DFT results

Formula & Space group & System & Theory & Remark & Average volume per atom [A^3/atom] & lab value \\
\hline
Cu$_{3}$Pd$_{5}$ & P4/mmm & - & HSEsol & - & 13.4 & - \\
Sn$_{2}$CoFeLa$_{6}$ & I4mm & - & SevenNet-l3i5 (machine-learned potential) & doubtful & 31.1 & - \\
Bi$_{3}$AsS$_{2}$Te$_{4}$ & R3m & - & rev-vdW-DF2 & - & 29.7 & - \\
Li$_{2}$Ge$_{2}$Te$_{3}$ & C2/m & - & DFT-r2SCAN & - & 28.7 & - \\
C7H3ClN2O2 & P-1 & at 1.5 GPa & PET-MAD-S 1.6+D3(BJ) (machine-learned potential) & - & 11.2 & C7H3ClN2O2 (P-1) at ambient pressure: volume 12.91 Å³/atom (294 K, diffraction) \\
Rb2PbS2 & Ibam & - & DFT-r2SCAN & - & 36.4 & - \\
MoMnIrGe & F-43m & +1% uniaxial strain along [001] & DFT (LDA) & - & 13.4 & - \\
TaTiNb4Ge4 & P4/m & +1.5% biaxial strain in the (110) plane & DFT-PBEsol & - & 16.5 & - \\
CdAg$_{2}$SiSe$_{2}$Te$_{2}$ & Fmm2 & -1% biaxial strain in the (001) plane & DFT-r2SCAN & - & 28.4 & - \\
Cu$_{2}$BaP$_{2}$ & P4/nmm & +1.5% biaxial strain in the (001) plane & DFT-r2SCAN & - & 18.5 & - \\
NpCr2Ge2 & I4/mmm & - & DFT-HSE06 & - & 18.6 & - \\
AgTi$_{6}$Se$_{8}$ & R-3 & - & DFT-PBEsol & - & 21.1 & - \\
fluorite-type In$_{2}$Au & - & +1.5% uniaxial strain along [111] & DFT-PBEsol & - & 23.4 & unstrained In2Au (Fm-3m): volume 22.91 Å³/atom (diffraction) \\
AgCsC$_{2}$ & P4$_{2}$/mmc & - & DFT (LDA) & doubtful: it relaxed to a cell whose proportions differ from the given one's by over 8% & 27.2 & - \\
tetragonal Ti$_8$Fe$_6$IrPt & I4/mmm & biaxial ε$_∥$ = -2%, (110) plane & DFT-r2SCAN & - & 13.0 & - \\
Nb$_{2}$NaKO$_{6}$ & Amm2 & - & DFT-r2SCAN & - & 12.7 & - \\
TaTiVGe$_{3}$ & Imm2 & - & DFT-r2SCAN & - & 16.9 & - \\
CuSc$_{3}$SiS$_{7}$ & P6$_{3}$ & - & DFT-r2SCAN & - & 18.3 & - \\
N & P-1 & -0.75% uniaxial strain along [010] & MACE-MPA-0+D3(BJ) (machine-learned potential) & - & 23.4 & - \\
V$_{2}$S$_{5}$ & Pmmn & - & r²SCAN+D3(BJ) & - & 24.5 & - \\
ZnS & P3m1 & +1% biaxial strain in the (10-10) plane & DFT-r2SCAN & - & 19.8 & unstrained ZnS (P63mc): volume 19.81 Å³/atom (diffraction) \\
Au$_{2}$Li$_{7}$ & P-31m & - & DFT-r2SCAN & - & 17.1 & - \\
Al$_{6}$Cu & C2/m & at 5 GPa & SCAN+rVV10 & - & 14.5 & - \\
PdBa$_{4}$ & Fdd2 & - & DFT-r2SCAN & - & 54.3 & - \\